Q: What does DFT-PBEsol give for a (110)-oriented surface of HfPd2In [P4/mmm] (9.5 Å film)?
A: The density of states within about 0.2 eV of the Fermi level is 0.544 states/eV per atom.

Task: estimate the hybrid DFT (HSE06) result for a (110)-oriented surface of InCu3O2 [Cmce] (4.6 Å film).
Answer: computed smallest direct gap 1.983 eV

Q: What does DFT (r2SCAN) give for the (100) surface of IrAlO4 [Cmmm] (12.4 Å film)?
A: The surface energy is 2.51 J/m².

Q: What does DFT-PBEsol give for a neutral niobium monovacancy (V_Nb) (14-fold site) in TiNb2As [P1] (32-atom cell, from the pure elements) (remark: doubtful: it relaxed to a cell whose proportions differ from the given one's by over 8%)?
A: The formation energy is 3.00 eV.

Q: What does DFT-PBEsol give for Al2Si2SO5 [Cm]?
A: The mean electronic relative permittivity is 3.941 and the long-wavelength refractive index (mean over directions) is 1.985.

Q: What does LDA (VWN) give for Fe5Ge3 [Im-3m]?
A: The magnetic moment is 0.47 μB per atom.
In experiments on Fe5Ge3 (B8_2, P63/mmc), the saturation moment per atom is 1 μB (0 K).

Q: What does DFT-PBEsol give for ZrPd2Si2 [I4/mmm]?
A: The volume is 15.6 Å³ per atom.

Task: estimate the DFT-PBEsol result for a (010)-oriented surface of CdHg2Zn2Se5 [Imm2] (4.2 Å film).
Answer: ionization energy 5.34 eV

Q: What does DFT (LDA) give for a neutral cobalt self-interstitial (Co_i) in CoAl2 [P4/mmm] (24-atom cell, Al-rich)?
A: The formation energy is 0.44 eV.

Q: What does DFT-PBEsol give for an iodine atom occupying a sulfur lattice site (I_S) (site 6 of 8) in ZnS [P3m1] (1 in 24)?
A: The substitution energy is 2.65 eV.

Task: estimate the hybrid DFT (HSE06) result for BaNiCu2 [R3m].
Answer: density of states within about 0.2 eV of the Fermi level 0.411 states/eV per atom and mean Fermi velocity 6.398 10⁵ m/s

Q: What does hybrid DFT (HSE06) give for a (11-20)-oriented surface of anti-CdCl2-type Y2C (5.3 Å film)?
A: The density of states within about 0.2 eV of the Fermi level is 0.674 states/eV per atom.

Task: estimate the optB88-vdW result for a neutral O vacancy (next to 2 Ir and 1 Ru) in RuIrO4 [Cmmm] (24-atom cell).
Answer: density of states within about 0.4 eV of the Fermi level 0.539 states/eV per atom

Task: estimate the DFT (r2SCAN) result for HfZrO [P3m1].
Answer: lattice constant a 3.233 Å, lattice constant c 5.174 Å, density 10.13 g/cm³, mean distance to the nearest neighbour 2.302 Å and shortest distance between two atoms 2.283 Å

Task: estimate the SevenNet-0+D3(BJ) (machine-learned potential) result for the (100) surface of Li2MnTeO6 [C2] (4.7 Å film).
Answer: surface energy 1.05 J/m²

Task: estimate the DFT (r2SCAN) result for a neutral phosphorus self-interstitial (P_i) in Na3POS3 [Cmc21] (32-atom cell).
Answer: net spin moment of the cell 1 μB and largest spin moment on one atom 0.248 μB

Task: estimate the rMS-RPBEl result for a neutral silicon monovacancy (V_Si) (site 2 of 2) in SnSi2Ge3 [P-4m2] (24-atom cell, from the pure elements) (remark: doubtful: it includes the strain energy of another functional's geometry).
Answer: formation energy 1.44 eV

Q: What does BLYP give for a (001)-oriented film of Sc2Ti2CBi2 (about 15 Å thick (on the ordered crystal's own axes), with Lu for the outermost Sc)?
A: The density of states within about 0.2 eV of the Fermi level is 0.724 states/eV per atom.

Task: estimate the DFT-PBEsol result for a (100)-oriented film of BaRuIrAs2 (about 8 Å thick, with Co for the outermost Ru).
Answer: computed band gap 0.00 eV

Q: What does DFT-PBEsol give for a (10-10)-oriented surface of CoO [P63mc] (4.7 Å film) (remark: not the ground state)?
A: The largest spin moment on one atom is 2.033 μB.

Q: What does HISS give for a (100)-oriented surface of GaAl2N3 [I-4m2] (6.3 Å film)?
A: The computed smallest direct gap is 4.099 eV.
Measurements on GaAl2N3 (alloy, P63mc) find a band gap of 4.87 eV (film, optical transmittance and reflectance).

Q: What does DFT (r2SCAN) give for neutral iridium on the rhodium site (Ir_Rh) in La2Ir3RhSi4 [P-4m2] (40-atom cell, from the pure elements)?
A: The formation energy is 0.04 eV.

Task: estimate the PET-MAD-S 1.6+D3(BJ) (machine-learned potential) result for WSTe [R3m].
Answer: volume 21.4 Å³ per atom

Q: What does hybrid DFT (HSE06) give for MgAl2B6 [P6/mmm] (remark: doubtful: it includes the strain energy of another functional's geometry)?
A: The formation energy is -0.12 eV per atom.